Crystal	Symmetry	Case	Theory	Remark	Calculated band-gap energy [eV]	experimental value
V₃Se₂Te₄	P3m1	lattice parameters set to Mo₃Se₂Te₄ values	rev-vdW-DF2	-	0.00	-
In8PAs4Sb3	R3m	-	DFT (r2SCAN)	-	0.00	-
Cd₈Mg₂S₆TeSe₃	Pm	at a pressure of 2 GPa	GW (G₀W₀@r2SCAN)	-	2.09	-
AlCoFe₂C	P4/mmm	at a pressure of 1.5 GPa	hybrid DFT (HSE06)	-	0.00	-
Cd₄ZnSe₅	I-4	-	GW (G₀W₀@PBE)	-	1.50	-
rock-salt germanium(II) telluride	-	at a pressure of 2 GPa	OFR2	doubtful: so small a gap may close between the k-points	0.03	GeTe (distorted rock salt, R3m) at ambient pressure: band gap 0.6 eV
Hg₈SeTe₇	R3m	-	hybrid DFT (HSE06)	-	0.00	-
delafossite CuYO₂	R-3m	+3% equibiaxial strain in (0001)	DFT-PBEsol	-	2.45	unstrained CuYO2 (phase not stated): optical gap 3.5 eV
C10H6O2	P-1	-	r2SCAN+D3(BJ)+SOC	-	3.14	-
GaCsCl₃	Pm-3m	P1 starting geometry	DFT (r2SCAN)	-	0.00	-
Al₂PdFe₂B₂	Cmmm	-2.4% biaxial strain parallel to (001), zero out-of-plane strain	hybrid DFT (HSE06)	-	0.00	-
GaBr2I	C2/m	on the lattice of ScBr2I	DD-RSH-CAM	-	3.41	-
carbon bisulfide	Cmce	at a pressure of 0.5 GPa	HSE06+D3	-	4.01	-
magnesium carbodiimide	R-3m	-	TM	-	3.79	-
WS2	P-6m2	-0.75% biaxial strain in the (0001) plane	LC-ωPBE	-	5.94	WS2 (P-6m2): optical gap 2.02 eV (film, 1 layer, photoluminescence band centre)
Zn₃MgEu₄Ge₄	Imm2	-	DFT-PBEsol	-	0.00	-
GaIn₂P₃	C2/m	-	hybrid DFT (HSE06)	-	0.00	-
LiYTi2O6	R3	-	hybrid DFT (HSE06)	-	4.85	-
Cd₅Zn₃Sr₂	P-4m2	-	hybrid DFT (HSE06)	-	0.00	-
NiCu4	P42/m	-	optB88-vdW	-	0.00	Cu0.8Ni0.2 (alloy): band gap 0 eV (metallic, no gap)
LuYN₂	P-3m1	at a pressure of 12 GPa	MS1	doubtful: the cell isn't fully relaxed	0.14	-
W₅CoTa₄	P4/mmm	-	hybrid DFT (HSE06)	-	0.00	-
ZnAu₃Y₄	P4/mmm	-2% equibiaxial strain in (001)	r2SCAN+SOC	-	0.00	-
WCrN₂	R3m	up-up-down spin configuration	r2SCAN-L	-	0.00	-
carbon dioxide-III	-	at a pressure of 6 GPa	DD-r2SCANH	-	11.43	-
Hf2Zr2Se7Te	Pm	-1.5% uniaxial strain along [100]	HSE06+D3	-	0.38	-
PtRuLaSi₂	P4/nmm	-	DFT-PBEsol	-	0.00	-
AgCaAsS₄	C2	-	TASK	doubtful: the cells may differ in a second way, such as a distortion that only some of them made, so their differences needn't come from the stated change	1.49	-
CaCuBi	P4/nmm	-	DFT-PBEsol	-	0.00	-
Ta3TiCr2Pt2	I4mm	-	PBEsol+DMFT	-	0.00	-
V₄C₂GaSn	P-6m2	-	SCAN	-	0.00	-
TiCsS₂	R3m	-	hybrid DFT (HSE06)	doubtful	1.68	-